HSE gives SrCu2Si [P63/mmc] a bulk modulus B of 63 GPa.
BEEF-vdW predicts that Zr2Ti2CoIrSi4 [C222] has a volume per atom of 16 A^3/atom.
AM05 gives YCu2GeSi [I4mm] a volume per atom of 16 A^3/atom.
r²SCAN gives TaMoN [P4/nmm] a volume per atom of 12 A^3/atom. As measured, it has a volume of 12.34 Å³/atom (diffraction).